Calculations on PtCuAl₂ (space group Fm3̄m, #225) with PET-OMAD-S (machine-learned potential) (remark: without LO-TO splitting) yield a highest zone-center phonon frequency of 289 cm-1.

Calculations on Co3IrGeSi3 (space group R3) with PBEsol (remark: without LO-TO splitting) yield a highest zone-center phonon frequency of 406 cm-1.

With r2SCAN, we obtain for Ti₂TaIn (space group P4/mmm, #123) (remark: without LO-TO splitting) a highest zone-center phonon frequency of 254 cm-1.

Calculations on PbSiGe₂ (space group C2/m, #12) (+2% uniaxial strain along [010]) with r2SCAN (remark: without LO-TO splitting) yield a highest zone-center phonon frequency of 372 cm-1.

With PBEsol, we obtain for Rb2TlSbO4 (space group Imm2) (remark: without LO-TO splitting) a highest zone-center phonon frequency of 718 cm-1.

Calculations on SrBiS₂Cl (space group C2/m, #12) (on the lattice of CaBiS2Cl) with r2SCAN (remark: without LO-TO splitting) yield a highest zone-center phonon frequency of 308 cm-1.

Calculations on InCdVBr₆ (space group P312, #149) (on the lattice of InMnVBr6) with r2SCAN (remark: without LO-TO splitting) yield a highest zone-center phonon frequency of 215 cm-1.

With bond-order (force field), we obtain for CdSe (space group P4₂/mnm, #136) (remark: without LO-TO splitting) a highest zone-center phonon frequency of 242 cm-1.

Calculations on Ca₄MgSe₅ (space group R3̄m, #166) with PET-OMAD-S (machine-learned potential) (remark: without LO-TO splitting) yield a highest zone-center phonon frequency of 282 cm-1.

With PET-MAD-S 1.6 (machine-learned potential), we obtain for Zn4Hg2Se4TeS (space group Cm) (remark: without LO-TO splitting) a highest zone-center phonon frequency of 261 cm-1.

Calculations on Heusler MnPd₂In (at 2.5 GPa) with PBEsol (remark: without LO-TO splitting) yield a highest zone-center phonon frequency of 196 cm-1.

With r²SCAN+D3(BJ), we obtain for CN6O (space group Pnma) (at 8 GPa) (remark: without LO-TO splitting) a highest zone-center phonon frequency of 2321 cm-1.

With PBEsol, we obtain for Ta5Pd2 (space group I4/mmm) (+1.6% biaxial strain in the (001) plane) (remark: without LO-TO splitting) a highest zone-center phonon frequency of 186 cm-1.

With r2SCAN, we obtain for LuInO₃ (space group P2₁/m, #11) (on the lattice of LuYO3) (remark: without LO-TO splitting) a highest zone-center phonon frequency of 591 cm-1.

With PBEsol, we obtain for YSc₃O₈ (space group Cm, #8) (remark: without LO-TO splitting) a highest zone-center phonon frequency of 931 cm-1.

Calculations on Ti₂Ru₃Ga (space group P4/mmm, #123) with MACE-MPA-0 (machine-learned potential) (remark: without LO-TO splitting) yield a highest zone-center phonon frequency of 315 cm-1.

With r²SCAN+D3(BJ)-ATM, we obtain for CsCaH₂F (space group P4/mmm, #123) (remark: without LO-TO splitting) a highest zone-center phonon frequency of 1053 cm-1.

Calculations on chalcopyrite CuGaS2 (space group I-42d) (-2% uniaxial strain along [110]) with r2SCAN (remark: without LO-TO splitting) yield a highest zone-center phonon frequency of 366 cm-1. As measured, unstrained CuGaS2 (chalcopyrite, I-42d) has a highest zone-centre phonon of 372 cm⁻¹ (Raman spectroscopy).

Calculations on BeZn3S3Se (space group R3m) with SevenNet-l3i5 (machine-learned potential) (remark: without LO-TO splitting) yield a highest zone-center phonon frequency of 563 cm-1.

Calculations on ZrS₂ (space group R3̄m, #166) with r²SCAN+D3(BJ) (remark: without LO-TO splitting) yield a highest zone-center phonon frequency of 326 cm-1. In experiments on ZrS2 (1T trigonal (phase I), P-3m1), the highest zone-centre phonon is 332.7 cm⁻¹ (powder, Raman scattering).

With SevenNet-l3i5 (machine-learned potential), we obtain for Al2TeSSe (space group Cc) (remark: without LO-TO splitting) a highest zone-center phonon frequency of 440 cm-1.

Calculations on NiAu₃ (space group P4/mmm, #123) (-4.5% biaxial strain in the (001) plane) with r2SCAN (remark: without LO-TO splitting) yield a highest zone-center phonon frequency of 219 cm-1.

Calculations on SnPbSi (space group Imm2) (on the lattice of SnGeSi) with SevenNet-l3i5 (machine-learned potential) (remark: without LO-TO splitting) yield a highest zone-center phonon frequency of 530 cm-1.

With PBEsol, we obtain for Ti₂FeB₆ (space group R3̄m, #166) (remark: without LO-TO splitting) a highest zone-center phonon frequency of 940 cm-1.